Computed values

According to r2SCAN+D3(BJ), C₃₁H₁₉N₃ (Cc) (pressurized to 3 GPa) has an average volume per atom of 8.5 Å³/atom. In experiments on C31H19N3 (Cc) at ambient pressure, the volume is 10.31 Å³/atom (102 K, diffraction). At the MACE-MPA-0 (machine-learned potential) level, In5N4P (R3m) shows an average volume per atom of 17.9 Å³/atom. According to OFR2, MnPt₂Sb (I4/mmm) has an average volume per atom of 16.3 Å³/atom. According to GGA-PBEsol, HfZr₆N₇ (R-3m) has an average volume per atom of 11.7 Å³/atom.